r2SCAN meta-GGA gives a 2D sheet of Zr2TiS6 (space group C2/m, no. 12) (1 layer) (remark: doubtful: it includes the strain energy of another functional's geometry) a ΔHf of -1.67 eV per atom.

r2SCAN meta-GGA predicts that Tl2TcFCl5 (space group I4mm, no. 107) has a ρ_calc of 5.149 g cm⁻³, a ⟨dNN⟩ of 2.472 angstrom, an a-axis lattice constant of 7.074 angstrom, a c of 9.061 angstrom and an average distance between Tl and its 12 nearest neighbours of 3.434 angstrom.

r2SCAN meta-GGA predicts that Mg3Pd4Al2 (space group P-3m1, no. 164) has a density of states within about 0.2 eV of the Fermi energy of 0.350 states/eV per atom.

r2SCAN+D3(BJ)-ATM gives Ge_As (5-fold site) in As2S3 (space group Pnma, no. 62) (6.25% Ge) (remark: doubtful: the cells may differ in a second way, such as a distortion that only some of them made, so their differences needn't come from the stated change) a calculated width of the largest electronic gap close to EF of 0.434 eV and a calculated E_gap (HOMO-LUMO) of 0.301 eV. As measured, undoped As2S3 (amorphous) has an optical gap of 2.36 eV (298 K, Tauc gap).

DFT-LDA gives In_Ta in D022 TaAl3 (1 in 9) (remark: doubtful: it includes the strain energy of another functional's geometry) a substitutional energy of 3.19 eV.

HSE06 hybrid DFT predicts that the Ti4AlGeN2 (11-20) surface (space group P-6m2, no. 187) (4.5 Å film) (remark: doubtful: it includes the strain energy of another functional's geometry) has a surface formation energy of 2.17 J/m².

r2SCAN meta-GGA gives the (110) surface of NbRh2Al3 (space group P4/mmm) (6.2 Å film) a surface formation energy of 2.08 J/m².

r2SCAN meta-GGA gives a film with its surfaces parallel to the (11-20) planes of MgCuAs (about 8 Å thick (on the ordered crystal's own axes), with Zn for the outermost Mg) a calculated lowest direct band-gap energy E_dir of 0.340 eV.

r2SCAN+rVV10 gives the (11-20) surface of ScAuSi (space group P-6m2) (6.3 Å film) (remark: doubtful: it includes the strain energy of another functional's geometry) a surface formation energy of 1.76 J/m².

HISS gives Ge substituting for Nb in wolframite-type ScNbO4 (space group P2/c) (1 in 8) a calculated width of the largest electronic gap close to EF of 4.176 eV, a calculated E_gap (HOMO-LUMO) of 0.665 eV, a total spin moment per cell of 1 μ_B and a highest spin moment of any atom of 0.422 μ_B. In the lab, undoped ScNbO4 (monoclinic wolframite-type, P2/c) shows a band gap of 4.8 eV (powder, UV-vis diffuse reflectance).

HSE06 hybrid DFT gives the NaMg2AlSe4 (100) surface (space group I-42m, no. 121) (9.4 Å film) a ⟨dNN⟩ of 2.476 angstrom, a geometric slab thickness excluding atomic radii of 9.211 angstrom and a shortest interatomic distance d_min of 2.331 angstrom.

r2SCAN meta-GGA gives the NbCu2Zn3 (110) surface (space group P4/mmm, no. 123) (8.0 Å film) a ⟨dNN⟩ of 2.530 angstrom, a geometric slab thickness excluding atomic radii of 6.146 angstrom and a shortest interatomic distance d_min of 2.466 angstrom.

HSE06 hybrid DFT predicts that N_P in NiAs-type AlP (space group P63/mmc, no. 194) (1 in 24) (remark: doubtful: it includes the strain energy of another functional's geometry) has a substitutional energy of 0.06 eV.

r2SCAN+SOC predicts that LaYRu2Zn (space group Cm) has a density of states within about 0.4 eV of the Fermi energy of 0.723 states/eV per atom.

HSE06 hybrid DFT gives the (100) surface of CaScSe2 (space group P4/nmm) (4.0 Å film) a calculated bandgap energy of 0.00 eV.

PET-MAD-S 1.6+D3(BJ) (machine-learned potential) gives Fr2NaAsBr6 (space group Fm-3m, no. 225) a softest optical mode frequency at q = 0 (negative if unstable) of 20.99 cm-1.

PET-OMat-S (machine-learned potential) predicts that CoNi3Mn4 (space group Im-3m, no. 229) has a transverse elastic wave velocity in the polycrystal of 2.920 km s⁻¹ and a ΘD (elastic) of 422.8 K.

r2SCAN+D3(BJ) gives a sheet of PtSSe (space group Cm) (1 layer) (remark: doubtful) a CBM depth below vacuum of 4.86 eV.

HSE06 hybrid DFT predicts that Ru_Zr in 1T-ZrTe2 (1 in 9) has a density of states within about 0.4 eV of the Fermi energy of 0.233 states/eV per atom.

DFT (PBEsol) gives Co2Ag2Cu (space group R3m, no. 160) a bulk elastic modulus of 160 GPa.

r2SCAN+D3(BJ)-ATM gives the AgCuAl2S4 (100) surface (space group I-42m, no. 121) (10.6 Å film) a calculated lowest direct band-gap energy E_dir of 1.134 eV.

HSE06 hybrid DFT gives the ZrMn2B2 (100) surface (space group I4/mmm, no. 139) (10.1 Å film) (remark: doubtful: it includes the strain energy of another functional's geometry) a surface formation energy of 1.85 J/m².

LAK predicts that a neutral Li vacancy in LiFeO3 (space group R-3) (40-atom cell) has a calculated width of the largest electronic gap close to EF of 1.482 eV and a calculated E_gap (HOMO-LUMO) of 0.000 eV.

HSE06 hybrid DFT predicts that the Mg3YCu3 (0001) surface (space group P63/m, no. 176) (8.7 Å film) has an electron work function of 3.63 eV.

r2SCAN meta-GGA gives neutral Va_Nb (10-fold site) in a sheet of Nb3Se2 (45-atom cell) a density of states within about 0.4 eV of the Fermi energy of 0.402 states/eV per atom.

vdW-DF gives Ta_W in Nb5WC3 (space group P3m1, no. 156) (1 in 4) (remark: doubtful: it includes the strain energy of another functional's geometry) a substitutional energy of -0.86 eV.

HSE06 hybrid DFT predicts that the V4ZnGeC2 (11-20) surface (space group P-6m2, no. 187) (5.9 Å film) has an electron work function of 3.90 eV.

r2SCAN+SOC predicts that neutral Va_Ag (site 2 of 5) in Au5Ag7 (space group Pmm2, no. 25) (36-atom cell) has a density of states within about 0.4 eV of the Fermi energy of 0.273 states/eV per atom.

HSE06 hybrid DFT gives the (110) surface of YScN2 (space group I41/amd) (9.9 Å film) a calculated lowest direct band-gap energy E_dir of 1.854 eV.

HSE06 hybrid DFT predicts that As_Se (site 2 of 7) in Be3Cd2Zn2Se7 (space group Cm, no. 8) (1 in 21) has a calculated E_gap (HOMO-LUMO) of 0.000 eV.

HSE06 hybrid DFT predicts that neutral Ta_Na in NaLiTa2S4 (space group P-3m1, no. 164) (72-atom cell, from the pure elements) (remark: doubtful: it includes the strain energy of another functional's geometry) has a ΔEf of 4.57 eV.

DFT (PBEsol) gives Ba5Sr2Ca5 (space group C2/m, no. 12) a density of states within about 0.4 eV of the Fermi energy of 1.400 states/eV per atom.